monoclinic InSe, uniaxial strain ε = +1.5% along [010] | PBE+D3(BJ) | cell volume per atom 26.0 Å³/atom
HfGeO4 (P-421m), (001) biaxial strain, ε = +2.4% | MACE-MPA-0 (machine-learned potential) | cell volume per atom 11.5 Å³/atom [observed: unstrained HfGeO4 (I41/a): volume = 10.34 Å³/atom (diffraction)]
Ti3ZnLa2O10 (I-4m2) | PBE | cell volume per atom 12.6 Å³/atom
ilmenite-type ZnSiO3 | rigid-ion Morse (force field) | cell volume per atom 9.1 Å³/atom [observed: ZnSiO3 (C2/c): volume = 11.05 Å³/atom (diffraction)]
half-Heusler MnIrSb (F-43m), (111) biaxial strain, ε = +0.75% | MACE-MPA-0 (machine-learned potential) | cell volume per atom 19.2 Å³/atom
Si2CGe (P3m1) | LAK | cell volume per atom 15.7 Å³/atom
Sn3PbBa2O9 (P4/mmm) | PBE | cell volume per atom 14.4 Å³/atom
C40 NbSi2 (P6422) | PBE | cell volume per atom 14.7 Å³/atom [observed: volume = 14.60 Å³/atom (diffraction)]